Calculations on GaPd2Y (Pnma) with r2SCAN yield a net magnetization of 0.00 Bohr magnetons per atom. Calculations on HfZn2O4 (Imma) with a learned potential, which relaxed it where DFT didn't yield a volume after relaxation with a machine-learning potential only of 11.70 Å³ per atom, a formation energy after relaxation with a machine-learned potential only of -2.612 eV/atom and an energy above the hull after geometry optimization with a machine-learning force field alone of 91 meV/atom. With r2SCAN, we obtain for NiCoSc (P3m1) a formation enthalpy of -0.37 eV/atom. With r²SCAN+rVV10, we obtain for Pb3Br2F4 (P-3m1) a ρ_calc of 6.93 g cm⁻³ and a cohesive energy E_c of 3.77 eV/atom. Calculations on Mg4AsCl5 (C2/m) with r²SCAN+rVV10 yield a net magnetization of 0.00 Bohr magnetons per atom. Calculations on BiPd2Ca5 (I4/mcm) with LDA yield a net magnetization of 0.00 Bohr magnetons per atom. Calculations on GaAs doped to 10^18.5 cm⁻³ with zinc, grown at 700 °C in 10^−2 bar of hydrogen with the anion chemical potential a fraction 0.2 of the way from the anion-poor to the anion-rich limit, and subsequently annealed at 500 °C with VASP (PBEsol) yield a log₁₀ of the valence-band hole concentration in cm⁻³ of 18.50, an acceptor ionisation energy of 0.0212 eV and a dopant supersaturation of -0.616 eV. Calculations on ScInSeBr2 (Pnma) with G0W0@r²SCAN yield a theoretical G₀W₀ gap of 2.84 eV. With r2SCAN, we obtain for Al5CuMo2 (P-4m2) a net magnetization of 0.00 Bohr magnetons per atom. With r2SCAN, we obtain for Sn2ZrO6 (Pnnm) a formation enthalpy of -2.47 eV/atom. Calculations on γ0-lithium magnesium orthosilicate with r2SCAN yield an atomic volume of 10.4 Å³ per atom. Experiment gives it a volume of 10.51 Å³/atom (diffraction). With r2SCAN, we obtain for Ga22Pd4Rh7Li11 (C2/m) a formation enthalpy of -0.56 eV/atom. Calculations on Al3ZnAs4 (P63mc) with r2SCAN yield a formation enthalpy of -0.44 eV/atom. With r²SCAN+U, we obtain for cobalt orthotellurate (Co3TeO6) (R3) (remark: the magnetic order is undecided) a site magnetic moment (max.) of 2.59 μB, a saturation magnetization of 0.00 T and an energetic preference for ferromagnetism over the lowest-lying alternative ordering of -11 meV per magnetic atom. In the lab, it shows an ordered moment of 2.87 μB (for Co, 1.5 K, neutron powder diffraction). Calculations on Si: silicon with 2 C and 1 Ni added, and 1 Si removed, structure e4a8fa with our DFT code (PBEsol) yield an E − E_start of -1.45 eV. Calculations on SnTeO5 (P21/c) with r²SCAN+rVV10 yield a ρ_calc of 6.70 g cm⁻³, a formation energy with respect to competing phases of 65 meV/atom and a cohesive energy E_c of 4.24 eV/atom. Calculations on a (201) slab of InNi2Th2 (P4/mbm) (spin polarisation off) with r²SCAN+rVV10 yield a work function Φ of 3.39 eV. Calculations on cubic perovskite potassium trifluoromagnesate (anion: F) with r²SCAN+rVV10 yield a ΔE_hydrolysis (to HF) of 0.67 eV per H₂O. With the study of a defect (r²SCAN, along one configuration coordinate), we obtain for a phosphorus atom occupying a sulfur lattice site in CZSiS (Cu2ZnSiS4) (Pnma) a full width at half maximum of the defect emission at 300 K of 0.20 eV. Calculations on a layer of germanium 60 nm thick containing 6×10¹⁹ cm⁻³ phosphorus on a substrate doped with gallium to 1×10¹⁸ cm⁻³, following heat treatment at 630 °C for 10000 seconds with VASP (PBE) yield a surface active concentration C_act of 4.71 10¹⁹ cm⁻³. With HSE06, we obtain for Zn3Be2Te5 (Imm2) an atomic volume of 26.2 Å³ per atom. Calculations on Rh4BaLi (P-6m2) with r2SCAN yield a net magnetization of 0.00 Bohr magnetons per atom. With VASP (PBEsol), we obtain for GaSb, doped with 10^16.5 cm⁻³ Mg and 10^15 cm⁻³ O, grown at 700 °C with anion share 0.05 a log₁₀ of the valence-band hole concentration in cm⁻³ of 19.73, a log10 of the number of compensating elementary charges per cm³ of 15.83 and a dopant supersaturation of 0.804 eV. With VASP (PBE), we obtain for Si-face 3C-SiC(111) terminated with 2/3 H and 1/3 SH under −2% strain (remark: counted from the hydrogen-terminated face) a surface stress change of -0.453 N/m.